Calculated properties

compound; space group; system; functional; remark; result; experiment
ZrTiN; Pmn21; -; RPBE; -; DOS within ~0.2 eV of EF 0.507 states/eV per atom; -
CdI2-type rhodium ditelluride; -; +2.4% biaxial strain in the (0001) plane, other dimensions held; PET-MAD-S 1.6 (machine-learned potential); -; "strain energy Es 7.920 meV per atom; average in-plane stress (σxx + σyy)/2 (tensile > 0) 1.951 GPa"; -
rock-salt zinc selenide; -; -; RPBE; -; cell volume per atom 19.9 Å³/atom; ZnSe (F-43m): volume 22.55 Å³/atom (diffraction)
orthorhombic CoRuMoW; Pmmm; -; GGA-PBEsol; -; cell volume per atom 13.6 Å³/atom; -
orthorhombic Al4Cu3Ni; Pmmm; +1.2% uniaxial strain along [100]; GGA-PBEsol; doubtful: the k-mesh, or the interpolation on it, may be too coarse; DOS within ~0.2 eV of EF 0.221 states/eV per atom; -
cubic AuLiSb; F-43m; -; LDA (VWN); -; DOS within ~0.4 eV of EF 0.424 states/eV per atom; -
cubic BTO; -; -; GW (G0W0 from PBEsol); -; computed VBM–CBM gap 3.18 eV; band gap 3.41 eV (thermal gap from high-temperature equilibrium conductivity (above 600 C), conductivity minimum vs PO2)
orthorhombic PdRuSc; Imma; -; MACE-MPA-0 (machine-learned potential); without LO-TO splitting; maximum zone-center phonon frequency (no LO-TO splitting) 268 cm^-1; -
monoclinic Ga3InSe4; Cm; +2.25% uniaxial strain along [100], other dimensions held; PBE+D3; -; computed VBM–CBM gap 0.78 eV; -
HfTiGeSi3; C2; -1% uniaxial strain along [100]; GGA-PBEsol; -; "DOS within ~0.2 eV of EF 0.347 states/eV per atom; strain energy Es 1.237 meV per atom; stress along the uniaxial loading direction (positive for tension) -2.780 GPa"; -
tetragonal Cd2SeTe; P-4m2; +3% biaxial strain in the (001) plane; GGA-PBEsol; -; (001) out-of-plane strain -4.404 %; -
monoclinic copper germanium sulfide; Cc; -1% biaxial strain in the (001) plane; CHGNet 0.3.0 (machine-learned potential); -; cell volume per atom 18.6 Å³/atom; -
trigonal Al2GaAs3; P3m1; on the lattice of GaAl2P3; PET-MAD-S 1.6 (machine-learned potential); without LO-TO splitting; maximum zone-center phonon frequency (no LO-TO splitting) 429 cm^-1; -
rhombohedral CuK4As2; R-3m; -; GGA-PBEsol; -; cell volume per atom 34.6 Å³/atom; -
monoclinic GaCuSSe; Cc; +1.5% biaxial strain in the (001) plane; PET-OMat-S (machine-learned potential); without LO-TO splitting; maximum zone-center phonon frequency (no LO-TO splitting) 313 cm^-1; -
cubic tellurium; Pm-3m; +2.25% shear strain between [100] and [001]; PW91+SOC; -; computed VBM–CBM gap 0.00 eV; unstrained Te (P3121): band gap 0.33 eV (0 K)
face-centered cubic aluminum; -; at 4 GPa; GGA-PBEsol; -; "DOS within ~0.2 eV of EF 0.377 states/eV per atom; mean Fermi velocity ⟨vF⟩ 14.82 10⁵ m/s"; -
orthorhombic GaIn2P2As; Imm2; -; PBE+D4; -; computed VBM–CBM gap 0.38 eV; -
cubic hafnium diselenide; Pa-3; -; optB88-vdW; -; formation energy per atom -1.12 eV per atom; -
rhombohedral zinc orthotellurate; R3; -3.6% biaxial strain in the (0001) plane; SevenNet-l3i5 (machine-learned potential); -; "strain energy Es 28.97 meV per atom; average in-plane stress (σxx + σyy)/2 (tensile > 0) -11.77 GPa"; -
monoclinic Hf5C2N3; C2/m; -; GGA-PBE; -; cell volume per atom 12.0 Å³/atom; -
orthorhombic ZnMgCa2N2I2; Cmm2; -; PET-OMat-S (machine-learned potential); -; cell volume per atom 25.4 Å³/atom; -
Ru3Fe2Ge2Si; Pbam; -; GGA-PBE; -; magnetic moment 0.00 Bohr magnetons per atom; -
hexagonal AlIn2ScO6; P-6m2; -; MACE-MPA-0 (machine-learned potential); -; incompressibility 159 GPa; -
Cd2SSe; P-4m2; -1% uniaxial strain along [100]; Stillinger-Weber (force field); -; cell volume per atom 26.1 Å³/atom; -
tetragonal Cd3AgAu3Co; P4mm; -1.6% uniaxial strain along [001]; GGA-PBE; -; magnetic moment 0.18 Bohr magnetons per atom; -
tetragonal ZrHfSr2O6; I4/m; -; revTPSS; doubtful: it includes the strain energy of another functional's geometry; formation energy per atom -3.38 eV per atom; -
trigonal ZrPbNSb; P3m1; -; PET-OMat-S (machine-learned potential); -; formation energy per atom -0.51 eV per atom; -
hexagonal WZrS4; P-6m2; +2% biaxial strain in the (0001) plane; PBE+D3(BJ); -; cell volume per atom 19.9 Å³/atom; -
tetragonal ZnHf2; I4/mmm; -; LDA; without LO-TO splitting; maximum zone-center phonon frequency (no LO-TO splitting) 171 cm^-1; -
monoclinic Ge7Si; C2/m; -; HSE06@PBE; -; computed minimum direct energy gap 0.749 eV; -
tetragonal SnTiBa2O6; P4/mmm; +0.75% biaxial strain in the (001) plane; rigid-ion Morse (force field); -; "strain energy Es 1.205 meV per atom; average in-plane stress (σxx + σyy)/2 (tensile > 0) 1.892 GPa"; -